Calculated properties

cubic Na$_3$SbSe$_4$
functional: GW (G0W0@PBE)
theoretical minimum direct energy gap: 2.037 eV

ScGaO$_3$ [R-3, No. 148], lattice parameters set to ScAlO$_3$ values
functional: DFT-HSE06
theoretical minimum direct energy gap: 6.725 eV

Na2CdBr4 [Cmmm], -2.25% uniaxial strain along [001], other dimensions held
functional: DFT-PBEsol
theoretical minimum direct energy gap: 3.115 eV

SrScAgTe3 [P21/m]
functional: DFT (LDA)
theoretical minimum direct energy gap: 0.360 eV

InGa$_3$Al$_3$Sb$_7$ [R3m, No. 160]
functional: DFT-HSE06
theoretical minimum direct energy gap: 0.728 eV

HfSiO$_4$ [I4$_1$/amd, No. 141], uniaxial strain ∥ [110]: +1.5%
functional: HSE06@PBE
theoretical minimum direct energy gap: 7.826 eV

ordered Ba$_{0.5}$Sr$_{0.5}$GaH$_5$ [Imm2, No. 44]
functional: DFT-HSE06
theoretical minimum direct energy gap: 4.507 eV

α-Zn3P2 [P42/nmc], at 10 GPa
functional: DFT-HSE06
theoretical minimum direct energy gap: 1.126 eV
expt.: Zn3P2 (P42/nmc) at ambient pressure: band gap 1.5 eV

rutile SnO$_2$ [P4$_2$/mnm, No. 136], +3% biaxial strain in (100), no Poisson relaxation
functional: B3LYP
theoretical minimum direct energy gap: 2.423 eV
expt.: SnO2 (P42/mnm): band gap 3.5 eV (n-type electrode)

ordered GaP$_{0.25}$As$_{0.75}$ [Amm2, No. 38]
functional: B3PW91
theoretical minimum direct energy gap: 1.840 eV
expt.: GaP0.25As0.75 (alloy, F-43m): band gap 1.72 eV (film, photoluminescence)

K$_2$Ge$_2$H$_4$ICl [Pm, No. 6]
functional: DD-PBE0
theoretical minimum direct energy gap: 4.234 eV

antifluorite Rb$_2$O [Fm-3m, No. 225], at a pressure of 2 GPa
functional: DFT-HSE06
theoretical minimum direct energy gap: 3.659 eV

MgZrO$_3$ [R-3c, No. 167]
functional: HSE12s
theoretical minimum direct energy gap: 6.125 eV

ordered Cu$_2$Zn$_{0.5}$Hg$_{0.5}$GeSSe$_3$ [Cm, No. 8]
functional: DFT-r2SCAN
remark: doubtful: the gap is so narrow that the bands may be crossed or inverted
theoretical minimum direct energy gap: 0.109 eV

LiAlO$_2$ [P6$_3$/mmc, No. 194], at a pressure of 4 GPa
functional: DFT-HSE06
theoretical minimum direct energy gap: 5.811 eV
hole eff. mass (directional harmonic avg.): 1.229 m_e

Se2S [P1]
functional: rev-vdW-DF2
theoretical minimum direct energy gap: 1.041 eV

Al$_2$B$_4$As$_3$PSb$_2$ [Cm, No. 8], uniaxial strain ∥ [010]: +3%
functional: AM05
theoretical minimum direct energy gap: 0.310 eV

C$_{22}$H$_{14}$N$_2$ [P2$_1$/c, No. 14], at a pressure of 6 GPa
functional: HISS
theoretical minimum direct energy gap: 2.733 eV

ordered In$_{0.625}$Al$_{0.125}$Ga$_{0.25}$P$_{0.125}$As$_{0.875}$ [Pm, No. 6], -4.5% biaxial strain in (100), no Poisson relaxation
functional: evGW@r2SCAN
theoretical minimum direct energy gap: 1.220 eV

B$_2$S$_3$ [P3$_1$21, No. 152]
functional: DFT (LDA)
theoretical minimum direct energy gap: 1.905 eV

ordered CuGa$_{0.5}$Al$_{0.5}$S$_2$ [I-4, No. 82]
functional: revTPSS
theoretical minimum direct energy gap: 1.401 eV

InAl4PSb4 [I-4], at 0.5 GPa
functional: evGW0@r2SCAN
theoretical minimum direct energy gap: 2.104 eV

Al8C2S7O [Cm], -0.75% biaxial strain in the (010) plane
functional: DD-RSH-CAM
theoretical minimum direct energy gap: 3.598 eV

Ag$_3$TlZrS$_4$ [P-43m, No. 215]
functional: DD-PBE0
theoretical minimum direct energy gap: 3.684 eV

BaBiTe$_2$F [C2/m, No. 12]
functional: HSE06+D3(BJ)
theoretical minimum direct energy gap: 1.102 eV
hole eff. mass (directional harmonic avg.): 1.187 m_e

MgScAlTe$_4$ [I-4, No. 82]
functional: DFT-HSE06
theoretical minimum direct energy gap: 2.514 eV
hole eff. mass (directional harmonic avg.): 0.933 m_e

Cs2InBiBr6 [Fm-3m], -2% biaxial strain in the (001) plane
functional: GW (G0W0@r2SCAN)
theoretical minimum direct energy gap: 1.373 eV

Rb$_2$ZrI$_3$Br$_3$ [R-3m, No. 166], at a pressure of 2 GPa
functional: GLLB-SC
theoretical minimum direct energy gap: 3.084 eV

K$_4$NiPdSe$_4$ [C2/m, No. 12]
functional: GW (G0W0@r2SCAN)
theoretical minimum direct energy gap: 1.736 eV

CsHgN3O6 [R3], -4.5% biaxial strain in the (0001) plane, other dimensions held
functional: HSEsol
theoretical minimum direct energy gap: 3.793 eV

hexaiodobenzene (C$_6$I$_6$), biaxial ε$_∥$ = -0.75%, (001) plane
functional: r2SCAN+D3(BJ)
theoretical minimum direct energy gap: 1.409 eV

CdSiN$_2$ [I-42d, No. 122], biaxial ε$_∥$ = +1.2%, (001) plane
functional: DFT-HSE06
theoretical minimum direct energy gap: 3.606 eV
E$_{strain}$: 2.228 meV atom⁻¹
mean in-plane stress (negative in compression): 2.554 GPa